With r²SCAN+rVV10, we obtain for trigonal Mg₅Li₂Ge₂Te₈ [P-3m1, #164] (remark: without LO-TO splitting) a highest-frequency Γ mode without LO–TO splitting of 353 cm-1.
Calculations on rhombohedral Li₃PS₄ [R3m, #160] with DFT-r2SCAN (remark: without LO-TO splitting) yield a highest-frequency Γ mode without LO–TO splitting of 547 cm-1.
With r²SCAN+rVV10, we obtain for chalcopyrite ZnGeAs₂ (remark: without LO-TO splitting) a highest-frequency Γ mode without LO–TO splitting of 275 cm-1. Experiment gives it a highest zone-centre phonon of 276 cm⁻¹ (room-temperature micro-Raman).
Calculations on CsBaIF2 [I4mm] with DFT-r2SCAN (remark: without LO-TO splitting) yield a highest-frequency Γ mode without LO–TO splitting of 250 cm-1.
With r²SCAN+rVV10, we obtain for monoclinic PdBeLiBr₅ [C2/m, #12] (remark: without LO-TO splitting) a highest-frequency Γ mode without LO–TO splitting of 551 cm-1.
With DFT-r2SCAN, we obtain for tetragonal MoNbCsO₆ [P4₁, #76] (remark: without LO-TO splitting) a highest-frequency Γ mode without LO–TO splitting of 925 cm-1.
Calculations on monoclinic BiSbTeSe₂ [P2₁/m, #11] with r²SCAN+rVV10 (remark: without LO-TO splitting) yield a highest-frequency Γ mode without LO–TO splitting of 187 cm-1. When BiSbTeSe2 (alloy, R-3m) is measured, the highest zone-centre phonon is 186.6 cm⁻¹ (5 K, Raman).
With r²SCAN+rVV10, we obtain for tetragonal AgTlSe [P4/nmm, #129] (remark: without LO-TO splitting) a highest-frequency Γ mode without LO–TO splitting of 148 cm-1.